Crystal, Space group, Functional, Result, experimental value
hexagonal Co6NiPd, "P63/mmc, #194", r2SCAN meta-GGA, calculated band gap 0.00 eV, -
Ni21Ge2B6, Fm-3m, r2SCAN meta-GGA, ΔEf -0.26 eV atom⁻¹, -
orthorhombic Na2CoO3, "Ama2, #40", r2SCAN meta-GGA, net spin moment 0.00 Bohr magnetons per atom, -
triclinic InHf2NbO8, "P1, #1", r²SCANh, calculated direct band gap 4.33 eV; mass density 8.39 g cm⁻³, -
CuBO3, R-3c, "a learned potential, which relaxed it where DFT didn't", MLIP-relaxed volume 8.38 Å³ per atom; energy of formation from structural optimisation using only a machine-learning force field -1.477 eV atom⁻¹; ML-potential energy above competing phases at the potential's own optimised structure 240 meV/atom, -
Cs2PdI2Cl2, Cmce, r²SCAN+rVV10, ΔEf -1.44 eV atom⁻¹, -
CrVO4-type indium phosphate, -, r²SCAN+U, cell volume per atom 12.2 Å³ per atom, volume 11.75 Å³/atom (diffraction)
rhombohedral KLi6WO6, "R-3m, #166", r2SCAN meta-GGA, mass density 4.35 g cm⁻³; E_hull (compound itself excluded from the hull) 46 meV/atom; atomization energy per atom 4.64 eV atom⁻¹, -
cubic FeRh2Cd, "Fm-3m, #225", r2SCAN meta-GGA, ΔEf -0.14 eV atom⁻¹, -
rhombohedral Sr2Ge3O8, "R-3m, #166", HSE06 hybrid DFT, calculated band gap 4.18 eV, -
Li8Tc6O25, P1, r2SCAN meta-GGA, mass density 3.62 g cm⁻³; E_hull (compound itself excluded from the hull) 32 meV/atom; atomization energy per atom 4.90 eV atom⁻¹, -
rhombohedral CrV(BO3)2, "R-3, #148", HSE06 hybrid DFT, ΔEf -2.57 eV atom⁻¹, -
orthorhombic CaEu(CO3)2, "Pmn21, #31", r2SCAN meta-GGA, ΔEf -2.41 eV atom⁻¹, -
SrCa2SnS4, Pmn21, HSE06 hybrid DFT, calculated direct band gap 1.00 eV, -
Ca2ZrSi6, P-3m1, r2SCAN meta-GGA, ΔEf -0.35 eV atom⁻¹, -
hexagonal BaCdOSe, "P63mc, #186", r²SCAN+rVV10, net spin moment 0.00 Bohr magnetons per atom, -